## coloradoite (HgTe)
DFT-PBEsol results
volume: 34.6 Å³/atom
experiment: volume = 33.85 Å³/atom (diffraction)

## rutile MnO₂(001) slab, 5.7 Å film
PW91 results
remark: not the ground state
electron affinity: 5.56 eV
experiment: MnO2 (β, P42/mnm): electron affinity = 5.29 eV (pyrolytic, n-type, high vacuum after heat treatment)

## Sn3GeTeSe3 in Cm
DFT-PBEsol results
theoretical band gap: 0.00 eV

## TiO(101̄0) slab in P6̄2m, 7.1 Å film
DFT (LDA) results
mean distance to the nearest neighbour: 1.990 Å
distance between the film's outermost nuclei: 5.262 Å
shortest distance between two atoms: 1.961 Å

## B2 RbI(110) slab, 15.4 Å film
DFT-HSE06 results
theoretical band gap: 4.20 eV
experiment: bulk RbI (rocksalt, Fm-3m): band gap = 6.1 eV

## Sr₃As₄(010) slab in Fdd2, 13.3 Å film
HSE06@PBE results
theoretical band gap: 1.21 eV

## brucite (MgH₂O₂), ultrathin sheet, 3 layers
PBEsol+D3 results
remark: doubtful
mean electron mass: 0.57 m_e

## PdSeS(001) slab in P2₁/c, 5.6 Å film
DFT-PBEsol results
work function: 5.03 eV

## MoSeTe in P2₁/m, ultrathin sheet, 1 layer
PBE+D3(BJ) results
energy of formation: -0.33 eV/atom

## 4H-NbSe₂ in P6̄m2, ultrathin sheet, 1 layer
DFT-r2SCAN results
density of states within about 0.2 eV of the Fermi level: 0.909 states/eV per atom

## ZrSn2Se5S, sheet
HSE03 results
ionization energy: 6.43 eV

## KZnBi(100) slab in P4/nmm, 7.1 Å film
rSCAN results
work function: 3.04 eV

## ZrWS₂ in Pmm2, neutral Zr-on-W antisite, 32-atom cell, from the pure elements
revPBE results
remark: doubtful: it includes the strain energy of another functional's geometry
defect formation energy: -3.40 eV

## D019 WIr₃(0001) slab, 6.6 Å film
DFT-r2SCAN results
mean distance to the nearest neighbour: 2.649 Å
distance between the film's outermost nuclei: 4.314 Å
shortest distance between two atoms: 2.647 Å

## MnCl₂ in C2/m, O dopant on a Cl site, 1 in 24
rVV10 results
lattice constant a: 6.324 Å
lattice constant b: 3.645 Å
lattice constant c: 6.171 Å
mean distance from the doped site to its 3 nearest neighbours: 1.971 Å
change in volume per atom: -1.834 %

## TiW(100) slab in Cmmm, 6.3 Å film
EAM (force field) results
surface energy: 2.26 J/m2